Computed values

Task: estimate the PBEsol result for rhombohedral lead metastannate (R-3, rhombohedral) (+3% [1-100] uniaxial strain).
Answer: volume 16.3 Å³/atom
In the lab, unstrained PbSnO3 (Fd-3m) shows a volume of 15.39 Å³/atom (diffraction).